First-principles data

Crystal & Space group & System & experimental value & Theory & Remark & top zone-centre optical mode [cm-1] \\
\hline
hcp Co & P6$_3$/mmc & under 10 GPa & - & MEAM (force field) & without LO-TO splitting & 298 \\
α-PtO2 & P-3m1 & - & highest zone-centre phonon = 560 cm⁻¹ (α, Eg, highest of Raman-active modes only, Raman scattering) & LDA & without LO-TO splitting & 578 \\
Y$_2$CdS$_4$ thiospinel & - & (001)-plane biaxial strain: +1%, cell clamped out of plane & - & PBEsol & without LO-TO splitting & 322 \\
orthorhombic Ag$_2$PdO$_2$ & Immm & under 4 GPa & - & PET-OMat-S (machine-learned potential) & without LO-TO splitting & 470 \\
hexagonal Gd2O3 & P-3m1 & - & Gd2O3 (Ia-3): highest zone-centre phonon = 569 cm⁻¹ (powder, Raman) & PBEsol & without LO-TO splitting & 470 \\
wurtzite SiC & - & shear strain of +1.12% between the [0001] and [1$\bar{1}$00] directions & unstrained SiC (3-layer polytype, F-43m): highest zone-centre phonon = 795 cm⁻¹ (Raman) & PBEsol & without LO-TO splitting & 828 \\
hcp Hf & - & (10$\bar{1}$0) plane strained biaxially by -1.5% & - & PET-OMAD-S (machine-learned potential) & without LO-TO splitting & 116 \\
rhombohedral ZrPd$_4$AuZn$_2$ & R$\bar{3}$m & - & - & PET-MAD-S 1.6 (machine-learned potential) & without LO-TO splitting & 188 \\
B20 NiSi & P2$_1$3 & - & NiSi (Pnma): highest zone-centre phonon = 398 cm⁻¹ (film, Raman scattering at room temperature) & PBE & without LO-TO splitting & 367 \\
ScOBiS2 & P4/nmm & - & - & r²SCAN+D3(BJ) & without LO-TO splitting & 546 \\
trigonal Se & - & (0001)-plane biaxial strain: -3.6%, cell clamped out of plane & unstrained Se (trigonal, P3121): highest zone-centre phonon = 29.5 meV (A1 mode, Raman) & LDA & without LO-TO splitting & 198 \\
rhombohedral Sc$_2$InBN$_4$ & R$\bar{3}$m & - & - & PBEsol & without LO-TO splitting & 719 \\
cubic LiCrRu$_2$ & Fm$\bar{3}$m & - & - & PBE & without LO-TO splitting & 501 \\
rhombohedral GeSi$_{11}$ & R3 & - & - & GFN1-xTB (tight binding) & without LO-TO splitting & 441 \\
CuPt-ordered GaAlAs$_2$ & R3m & - & - & PBE+D3(BJ) & without LO-TO splitting & 365 \\
α-LiAlO2 & R-3m & +0.8% uniaxial strain along [1-100] & - & rigid-ion Morse (force field) & without LO-TO splitting & 845 \\
tetragonal GaInN$_2$ & P$\bar{4}$m2 & under 1.5 GPa & - & MACE-MPA-0 (machine-learned potential) & without LO-TO splitting & 616 \\
PrAlO2S & P4/mmm & - & - & PET-OMat-S (machine-learned potential) & without LO-TO splitting & 509 \\
InAlPSb & Pmm2 & +4.5% shear strain between [010] and [100] & - & MACE-MPA-0 (machine-learned potential) & without LO-TO splitting & 359 \\
rutile TiO$_2$ & - & (001) plane strained biaxially by -1% & unstrained TiO2 (rutile, P42/mnm): highest zone-centre phonon = 826 cm⁻¹ (Raman) & revPBE & without LO-TO splitting & 773 \\
wurtzite CdTe & P6$_3$mc & ε_[1$\bar{1}$00] = +0.5%, uniaxial & unstrained CdTe (F-43m): highest zone-centre phonon = 141 cm⁻¹ (Raman scattering) & PET-OMat-S+D3(BJ) (machine-learned potential) & without LO-TO splitting & 148 \\
cubic IrSi & Pm$\bar{3}$m & fixed CoSi cell & - & PBE & without LO-TO splitting & 368 \\
tetragonal CuO & P4$_2$/mmc & ε_[110] = -2%, uniaxial & unstrained CuO (monoclinic tenorite, C2/c): highest zone-centre phonon = 633.5 cm⁻¹ (powder, in situ Raman) & AM05 & without LO-TO splitting & 547 \\
montroydite (HgO) & - & shear strain of +0.75% between the [001] and [100] directions & - & PBE+D3(BJ) & without LO-TO splitting & 558 \\
fluorite-type CoSi2 & Fm-3m & -2% biaxial strain in the (001) plane & - & GFN1-xTB (tight binding) & without LO-TO splitting & 353 \\
cubic Cd$_4$TeS$_3$ & P$\bar{4}$3m & - & - & PBEsol & without LO-TO splitting & 265 \\
HfZrS3Se & P3m1 & -1% uniaxial strain along [0001] & - & MACE-MPA-0+D3(BJ) (machine-learned potential) & without LO-TO splitting & 324 \\
L10 FePt & P4/mmm & - & - & LDA & without LO-TO splitting & 240 \\
trigonal Sn$_2$GePb$_5$ & P3m1 & - & - & PBEsol & without LO-TO splitting & 168 \\
monoclinic Sn$_4$Ge$_2$Se$_3$Te$_3$ & P2/m & - & - & LDA & without LO-TO splitting & 174 \\
rhombohedral Zn$_2$SeTe & R3m & (0001) plane strained biaxially by -1% & - & PBE & without LO-TO splitting & 201 \\
cubic LaAlO3 & Pm-3m & +2% biaxial strain in the (001) plane & - & PET-MAD-S 1.6 (machine-learned potential) & without LO-TO splitting & 692 \\